Calculations on CuSe (copper(II) selenide) (P4/nmm) (ε_[110] = -0.8%, uniaxial) with PBE+D3(BJ) yield a wavenumber of the lowest-lying optical phonon at the Brillouin zone centre (negative if imaginary) of 111.4 cm^-1. With PBEsol, we obtain for SnGe2C (R3m) a DOS within ~0.2 eV of EF of 0.083 states/eV per atom. With LDA, we obtain for ZnCdMg4O6 (P2/m) a formation energy of -2.48 eV per atom. Calculations on a 2D sheet of PtSnS4 (both in-plane lattice constants changed by +0.5%) with LDA yield an ionisation energy of 6.33 eV. Calculations on gray antimony (Sb) (+2.4% (0001) biaxial strain) with PBEsol (remark: doubtful: the k-mesh, or the interpolation on it, may be too coarse) yield a DOS within ~0.2 eV of EF of 0.093 states/eV per atom. With PET-OMAD-S (machine-learned potential), we obtain for NbBiTe4 (Imma) (+1% (010) biaxial strain) an energy difference ΔE with respect to the unstrained lattice of 0.281 meV/atom and an average in-plane stress (tensile positive) of 0.226 GPa. With r²SCAN, we obtain for wurtzite cadmium sulfide a calculated band gap Eg of 1.61 eV. Experimentally, it has a band gap of 2.42 eV. With vdW-DF-cx, we obtain for PHF2 (P2_12_12_1) a calculated smallest direct gap of 2.848 eV. Calculations on VLiCs2S4 (Fddd) (ε_[010] = -1.2%, uniaxial) with MACE-MPA-0 (machine-learned potential) yield an energy difference ΔE with respect to the unstrained lattice of 0.267 meV/atom and a uniaxial stress (+ tensile, − compressive) of -0.217 GPa. With r²SCAN, we obtain for Ag4SbAs (P4mm) (-1.5% uniaxial strain along [100]) a DOS within ~0.2 eV of EF of 0.409 states/eV per atom. Calculations on h-boron nitride with LDA yield a calculated band gap Eg of 3.39 eV. Experimentally, it has a band gap of 6.4 eV (hexagonal, approximate). Calculations on W2CoRbO8 (C2/m) with r²SCAN yield a magnetic moment per atom of 0.33 Bohr magnetons per atom. With PBE+U, we obtain for CaMn2PbO6 (Amm2) a max. atomic spin moment ms of 3.150 μB. With PBE, we obtain for PbCdSe2 (Cm) a hole effective mass mh* harmonically averaged over directions of 0.683 m₀. With PBEsol, we obtain for NiPdSi (P3m1) (ε_[1-100] = +1%, uniaxial) a calculated band gap Eg of 0.00 eV. Calculations on Ga5AlN4As2 (P3m1) with PET-MAD-S 1.6 (machine-learned potential) yield a mean atomic volume of 14.5 Å³ per atom.